Within revTPSS, lead germanate (Pb5Ge3O11) (P3) is found to have a rigidity modulus μ of the isotropic aggregate of 19.7 GPa, a Young's modulus of a randomly oriented polycrystal of 49.5 GPa, an orientation-averaged Poisson's ratio of 0.255, a c11 of 59.3 GPa, a c12 of 23.4 GPa and a c13 of 14.7 GPa. Experiment gives Pb5Ge3O11 (P3) a shear modulus of 23.82 GPa (trigonal, single crystal, 298 K, Hill average of single-crystal constants, adiabatic, ultrasonic pulse), a Poisson's ratio of 0.248 (trigonal, single crystal, 298 K, Hill average of single-crystal constants, adiabatic, resonance), a C11 of 68 GPa (298 K, ultrasonic), a C12 of 25.2 GPa (298 K, ultrasonic pulse superposition) and a C13 of 17.9 GPa (298 K, ultrasonic pulse superposition).
Within r²SCAN, spinel V2MnO4 is found to have a rigidity modulus μ of the isotropic aggregate of 47.8 GPa, a Young's modulus of a randomly oriented polycrystal of 131 GPa, an orientation-averaged Poisson's ratio of 0.376, a c12 of 157 GPa, a c13 of 157 GPa and a c44 of 66.8 GPa.
Within r2SCANh, Ba2BiInS5 (Cmc21) is found to have an a of 4.180 Å, a cell parameter along the b axis of 18.474 Å and a lattice parameter c of 12.901 Å. As measured, it has a = 4.253, b = 18.252, c = 12.685 Å (293 K, diffraction, on the paper's own axes).
Within r2SCAN+D4, MoCeO4Cl (Pc) is found to have a spin magnetic moment of Ce of 0.93 μ_B and a spin magnetic moment of Mo of 0.01 μ_B.
T′-Nd2CuO4 (I4/mmm) (on the r2SCAN+U structure) was studied in r2SCAN with its own U and V (remark: 4f moments left out), where its spin magnetic moment of Cu equals 0.70 μ_B. When it is measured, the ordered moment is 0.46 μB (for Cu, 80 K, neutron powder diffraction).
Within LDA, 1T-chromium ditelluride is found to have a volume per atom of 23.4 Å³/atom.
Within BEEF-vdW, with its ensemble's spread, AgZr2 (I4/mmm) is found to have a formation energy per atom of -0.09 eV atom⁻¹.
Within PBEsol, NaBO2 (R-3c) is found to have a volume per atom of 10.9 Å³/atom. In experiments on it, the volume is 11.08 Å³/atom (diffraction).